Calculated properties

Calculations on Pd₂AuAgSn₄ (P-3m1) (uniaxial strain ∥ [0001]: +1.5%) with HSE06 hybrid DFT yield an electronic density of states near the Fermi level (within about 0.2 eV) of 0.291 states/eV per atom.
Calculations on LiTaF₆ (P4₂/mcm) with PET-MAD-S 1.6 (machine-learned potential) yield a stiffness matrix element C44 of 8.67 GPa, a Poisson's ratio (Voigt–Reuss–Hill average) of 0.354, a speed of sound (longitudinal, polycrystalline) of 3.148 km s⁻¹, a polycrystalline shear wave velocity of 1.498 km s⁻¹ and an elastic Debye temperature θ_D of 219.0 K.
With r2SCAN meta-GGA, we obtain for a freestanding sheet of Sn₂PtS₆ an a-axis lattice constant of 3.630 angstrom, a lattice parameter b of 18.76 angstrom, a mean nearest-neighbour distance of 2.467 angstrom and a vertical height h between the lowest and highest atoms of 2.974 angstrom.
Calculations on La₂PdCuO₆ (R-3) with r2SCAN meta-GGA yield an E_f of -2.3 eV atom⁻¹.
Calculations on MgHg₂Se₃ (Cc) with DFT (PBEsol) yield a lowest zone-center optical phonon frequency (negative if imaginary) of 19.76 cm⁻¹.
With vdW-DF, we obtain for SrNbNO₂ (P4/mmm) a volume per atom of 14 A^3/atom.
With r2SCAN meta-GGA, we obtain for HfPd (P4/nmm) an E_f of -0.6 eV atom⁻¹. When HfPd (Cmcm) is measured, the formation enthalpy is -0.6986 eV/atom (high-temperature mixing calorimetry at 1400 K).
With HSE06 hybrid DFT, we obtain for Cd4Zn4Se7Te (P3m1) an E_f of -0.7 eV atom⁻¹.
With MS1, we obtain for TiCo₆Ge₆ (P6/mmm) a theoretical energy band gap of 0.0 eV.
With HSE06 hybrid DFT, we obtain for VGe (P2₁3) a Poisson's ratio (Voigt–Reuss–Hill average) of 0.362, a speed of sound (longitudinal, polycrystalline) of 5.839 km s⁻¹, a polycrystalline shear wave velocity of 2.713 km s⁻¹ and an elastic Debye temperature θ_D of 377.8 K.
Calculations on Mg2HfZrRh2Ga2 (P-4m2) (P-4m2 order with 67% unlike pairs) with WC (remark: doubtful: it includes the strain energy of another functional's geometry) yield an E − E(P-4m2 order, 100% unlike pairs) of 54.12 meV atom⁻¹.
Calculations on Cd₃ZnS₂Te₂ (R3m) (+1% biaxial strain in (0001), no Poisson relaxation) with HSE06 hybrid DFT yield a theoretical minimum direct band gap of 0.965 eV, a strain energy E_s of 2.009 meV atom⁻¹ and a mean in-plane stress (negative in compression) of 1.098 GPa.
With r²SCAN+rVV10, we obtain for GePb₈C₃ (P3m1) (ε_biax = +0.5% in the (0001) plane) a volume per atom of 26 A^3/atom.
With SCAN+rVV10, we obtain for HfZr₂PtSe₈ (P2/m) a volume per atom of 24 A^3/atom.
With r2SCAN meta-GGA, we obtain for Sr₂RuPt₃Si₄ (P-4m2) a volume per atom of 18 A^3/atom.
Calculations on MnFeCo₂Ni (Fmm2) (ε_biax = -1.2% in the (001) plane) with vdW-DF2 yield an electronic density of states near the Fermi level (within about 0.2 eV) of 1.532 states/eV per atom, a spin polarization P close to the Fermi level of -20.41 % and a maximum site-projected spin moment of 2.048 μ_B.